First-principles data

crystal; symmetry; case; observed; theory; remark; result
Ti2TaNbC3; Cm, #8; 1:1 superlattice; -; PBEsol; -; density of states within about 0.4 eV of the Fermi level 0.375 states/eV per atom
UAsSe; P4/nmm, #129; -; saturation moment per atom 0.43 μB (4.2 K, spontaneous moment from easy-axis magnetisation); HSE06; -; net magnetic moment 0.89 μB per atom
W2IrPt; Pmm2, #25; 1:1 superlattice; -; SevenNet-0 (machine-learned potential); -; elastic Debye temperature 254.2 K
zincite (ZnO); -; -; shear modulus 45 GPa (hexagonal, polycrystal, 293 K), Young's modulus 122 GPa (single crystal), C11 208.8 GPa (wurtzite), C12 121.1 GPa (single crystal, 300 K), C13 105.1 GPa (zincite, single crystal, 298 K), C33 209.5 GPa (hexagonal); HSE06; -; "shear modulus (Hill average) 46.89 GPa; Young's modulus (Hill average) 127.0 GPa; elastic constant C11 212.4 GPa; elastic constant C12 120.8 GPa; elastic constant C13 104.4 GPa; elastic constant C33 218.6 GPa"
NaLiTiCrSe4; P2/m, #10; 1:1 superlattice; -; PBEsol; -; volume 19.4 Å³ per atom
HfZrNi2Si4; P4mm, #99; -; -; r2SCAN; -; volume 15.0 Å³ per atom
Pt4CuAuIn2; P4/nmm, #129; 2:2 superlattice; -; TM; doubtful: it includes the strain energy of another functional's geometry; formation energy -0.36 eV per atom
Na2SrCaSb2; P-4m2, #115; 4:4 superlattice; -; M05; -; calculated band gap 3.21 eV
CsAg2I2Br; Cmcm, #63; -; -; HSE06; -; calculated band gap 3.38 eV
SrAuSnPb; Amm2, #38; 1:1 superlattice; -; N12; doubtful: it relaxed to a cell whose proportions differ from the given one's by over 8%; volume 28.6 Å³ per atom
ordered KBr0.5Cl0.5; P4/mmm, #123; 1:1 superlattice; -; PBEsol; -; calculated band gap 4.65 eV
Sc3TiNi2; P4/mmm; -; -; PBEsol; -; density of states within about 0.4 eV of the Fermi level 1.036 states/eV per atom
CsAuHgTe2; Cmme, #67; -; -; HSE06; -; formation energy -0.58 eV per atom
Fe2Pt2NiAuCu2; P-4m2, #115; 2:2 superlattice; -; r²SCAN+rVV10; -; "density of states within about 0.4 eV of the Fermi level 0.442 states/eV per atom; spin polarisation near the Fermi level -46.48 %; largest spin moment on one atom 3.379 μB"
Mo2RuPtSi2; Pmc21, #26; 1:1 superlattice; -; r2SCAN; -; volume 14.1 Å³ per atom
Ta3Ag; P4/mmm, #123; -; -; BEEF-vdW; -; volume 18.3 Å³ per atom
Sc3TiPt2; P4/mmm; -; -; TM; -; calculated band gap 0.00 eV
T-YNbO4; -; -; -; MN12-SX; -; "onset of strong absorption (10 per μm) 6.143 eV; reflectance at 589 nm 12.30 %; refractive index at 589 nm 2.080; extinction coefficient at 589 nm 0.000; refractive index at 193 nm 3.023; extinction coefficient at 193 nm 0.411"
SiGeO4; P2221; 2 + 2 superlattice; -; HSE06; -; "density 2.877 g/cm³; mean distance to the nearest neighbour 1.655 Å; lattice constant a 5.045 Å; lattice constant b 7.530 Å; lattice constant c 5.006 Å; mean distance from Si to its 4 nearest neighbours 1.619 Å"
NiCu3; I4/mmm, #139; -; -; LAK; doubtful: it includes the strain energy of another functional's geometry; formation energy 0.07 eV per atom
BaMgBiH; P4/nmm, #129; -; -; PBEsol; -; volume 25.3 Å³ per atom
Ca2HfTiSb4; P2/m, #10; 1:1 superlattice; -; r2SCAN; -; density of states within about 0.4 eV of the Fermi level 0.324 states/eV per atom
TiNb; Pmmn, #59; -; -; PBEsol+DMFT; -; "largest lasting moment of a d shell in the paramagnet 0.314 μB; largest instantaneous moment of a d shell 1.766 μB; mass enhancement of the quasiparticles 1.202"
TlAgS; P4/nmm, #129; -; -; PET-OMat-S (machine-learned potential); -; volume 24.6 Å³ per atom
Ca2Al4SnGe; Cmmm, #65; -; -; vdW-DF2; -; calculated band gap 0.00 eV
Ru3P2; P-3m1, #164; -; -; HSE06; -; formation energy -0.69 eV per atom
NaAgCd2In2S6; Pm, #6; 1:1 superlattice; -; PBEsol; -; volume 25.0 Å³ per atom
CaMgSbI; -; sheet; -; HSE06+D3; -; "lattice constant a 4.603 Å; mean distance to the nearest neighbour 2.989 Å; height between the outermost atoms 11.03 Å"
PtSi2; Fm-3m; -; -; r2SCAN; -; volume 16.0 Å³ per atom
MgSiAsP; I212121; 1 + 1 superlattice; -; PET-MAD-S 1.6 (machine-learned potential); -; bulk modulus 66 GPa
Rh6FeIr; P-6m2, #187; 1:1 superlattice; -; PBEsol; -; formation energy -0.02 eV per atom
AgHfZrPd; P4mm; -; -; HSE06; -; density of states within about 0.4 eV of the Fermi level 0.392 states/eV per atom